First-principles data

[PBE] Li3Ge (C2/m): V/N = 15.2 A^3/atom
[r2SCAN] Li2CrMoS4 (P2/m): V/N = 16.7 A^3/atom
[r2SCAN+U] Cr2OF3 (C2/c): V/N = 11.6 A^3/atom
[r2SCAN] Na3Tl4Bi3 (Cmmm): V/N = 29.6 A^3/atom
[r2SCAN] TiOSe (R-3m): V/N = 16.0 A^3/atom
[r2SCAN+rVV10] TlBiO2 (P2/c): V/N = 19.9 A^3/atom
[PBE] HfTaFe2Sb2 (I-42d): V/N = 18.3 A^3/atom
[PBE] La2Fe13Si4 (R3m): V/N = 13.6 A^3/atom
[r2SCAN+rVV10] ErYN2 (R-3m): V/N = 14.2 A^3/atom
[PBE+D3] (C3N3Cl3)(Cl2)2 (Cm): V/N = 20.9 A^3/atom
[r2SCAN+U] sodium iron(II) phosphate (Pnma): V/N = 11.1 A^3/atom [experiment: volume 11.43 Å³/atom (296 K, diffraction)]
[r2SCAN] LaYBrCl2 (C2/m): V/N = 30.8 A^3/atom
[r2SCAN+rVV10] CuZn2GaTe4 (I-42m): V/N = 27.5 A^3/atom
[r2SCAN+rVV10] KNaSe (Pnma): V/N = 27.4 A^3/atom [experiment: volume 28.00 Å³/atom (diffraction)]
[r2SCAN+rVV10] Be2As2O7 (P-3): V/N = 13.6 A^3/atom
[r2SCAN+U] bismuth iron oxide (Pcca): V/N = 14.3 A^3/atom [experiment: BiFeO3 (R3c): volume 12.36 Å³/atom (296 K, diffraction)]